DFT results

ordered GaTe₀.₅Se₀.₅ (space group P6₃mc, hexagonal); PET-OMAD-S+D3(BJ) (machine-learned potential); G_Hill: 21.38 GPa; aggregate Young's modulus Y (VRH): 53.71 GPa; elastic constant C11: 85.15 GPa; elastic constant C12: 25.37 GPa; elastic constant C13: 15.48 GPa; elastic constant C33: 56.74 GPa
ordered SnS₀.₅Se₀.₅, ultrathin sheet, -1.2% uniaxial strain along the shortest lattice vector; SCAN (remark: doubtful); E_vac − E_CBM: 3.23 eV
ordered CaSn₀.₅Ge₀.₅F₄ (space group P4mm, tetragonal), constrained to the Sr₂SnGeF₈ lattice; rVV10; electron effective mass m*: 0.79 m_0
ordered Sn₀.₈Ge₀.₂SSe (space group P3m1, trigonal), ε_biax = -4.5% in the (0001) plane, all other strains zero; PET-OMat-S+D3(BJ) (machine-learned potential); strain energy Es: 49.06 meV per atom; average in-plane normal stress (+ tensile, − compressive): -8.117 GPa
hcp Zn (space group P6₃/mmc, hexagonal), ε_[0001] = -1%, uniaxial; PBE; wavenumber of the lowest-lying optical phonon at the Brillouin zone centre (negative if imaginary): 69.49 cm^-1
Cu₈Ag₂TaY (space group R3m, rhombohedral), ε_biax = -1% in the (0001) plane; SevenNet-l3i5 (machine-learned potential); strain energy Es: 1.740 meV per atom; average in-plane normal stress (+ tensile, − compressive): -1.971 GPa
Th₃Ge₂ (space group P4/mbm, tetragonal), ε_biax = -2.25% in the (001) plane, all other strains zero; r2SCAN+SOC; calculated electronic band gap: 0.00 eV
Sn3S5Se (space group P3m1), at 1.5 GPa; LDA; hole effective mass (harmonic mean over directions): 0.474 m_0
YKS₂ (space group R3̄m, rhombohedral); HSE06@PBE; calculated smallest valence-to-conduction band gap at the same k-point: 4.206 eV
B2 InLa; SevenNet-0 (machine-learned potential); G_Hill: 5.37 GPa; aggregate Young's modulus Y (VRH): 15.50 GPa; elastic constant C11: 46.78 GPa; elastic constant C12: 44.05 GPa; elastic constant C44: 12.13 GPa; Poisson's ratio (Voigt–Reuss–Hill average): 0.443
W3H8 (space group Cmmm); PET-OMAD-S (machine-learned potential); wavenumber of the lowest-lying optical phonon at the Brillouin zone centre (negative if imaginary): -910.0 cm^-1
PtTaAs₂I₂ (space group Pm, monoclinic); LDA; cell volume per atom: 24.4 Å³ per atom
GeSi3C (space group R3m), +1.2% biaxial strain in the (0001) plane; rev-vdW-DF2; DOS within ~0.2 eV of EF: 0.056 states/eV per atom; strain energy Es: 2.949 meV per atom; average in-plane normal stress (+ tensile, − compressive): 2.359 GPa
ordered W₀.₇₅Mo₀.₂₅Se₂ (space group Imm2, orthorhombic), ε_biax = -3% in the (010) plane; PBE+D3(BJ) (remark: doubtful); electron effective mass m*: 0.39 m_0
NbLiO₃ (space group Amm2, orthorhombic); PW91; cell volume per atom: 12.7 Å³ per atom [expt.: NbLiO3 (R3c): volume 10.55 Å³/atom (diffraction)]
NiCr2O4 (space group Fd-3m), +4.5% biaxial strain in the (001) plane; optB88-vdW; total magnetic moment per atom: 0.57 μB per atom [expt.: unstrained NiCr2O4 (spinel, Fd-3m): saturation moment per atom 0.0471 μB]